Calculated properties

[mBJ] AlGa2In3Sb6 (P31m, no. 157): directionally averaged hole effective mass (harmonic mean) = 0.110 m_0
[optB88-vdW] Sr6AgIn (C2/m), neutral In-on-Sr antisite (13-fold site), 32-atom cell, from the pure elements (remark: doubtful: it includes the strain energy of another functional's geometry): ΔE_f = 0.4 eV
[HSE12s] BiTaO4 (P-1), As substituting for Ta (site 2 of 2), 25% As: theoretical largest gap near E_F = 4.595 eV, theoretical E_LUMO − E_HOMO = 4.595 eV [lab value: undoped BiTaO4 (P-1): band gap 2.77 eV (powder, UV-visible diffuse reflectance)]
[DFT-r2SCAN] Cu4Ni4Rh (I4/mmm, no. 139) (remark: doubtful: it includes the strain energy of another functional's geometry): formation energy from the elements = 0.1 eV per atom
[DFT-PBEsol] C2N3Nb3V2 (P3m1, no. 156), neutral vanadium antisite on the niobium site (site 3 of 3), supercell of 40 atoms: electronic DOS in a window of about ±0.4 eV centered on the Fermi energy = 0.537 states/eV per atom
[SCAN+rVV10] Al2Fe (P4/mmm, no. 123), substitutional copper on the iron site, 1/8 substitution (remark: doubtful: it includes the strain energy of another functional's geometry): substitution energy = 0.8 eV
[DFT-r2SCAN] Sr2RhGa (R3m), Li substituting for Ga, 1 in 7: electronic DOS in a window of about ±0.4 eV centered on the Fermi energy = 0.660 states/eV per atom
[DFT-r2SCAN] AsPdY (P31m, no. 157), substitutional germanium on the arsenic site (next to 3 Pd and 6 Y), 1/9 substitution: cell length a = 7.100 Å, length of lattice vector c = 3.997 Å, mean distance between the dopant and its 9 nearest neighbours = 2.823 Å, relative change in mean atomic volume = 0.415 %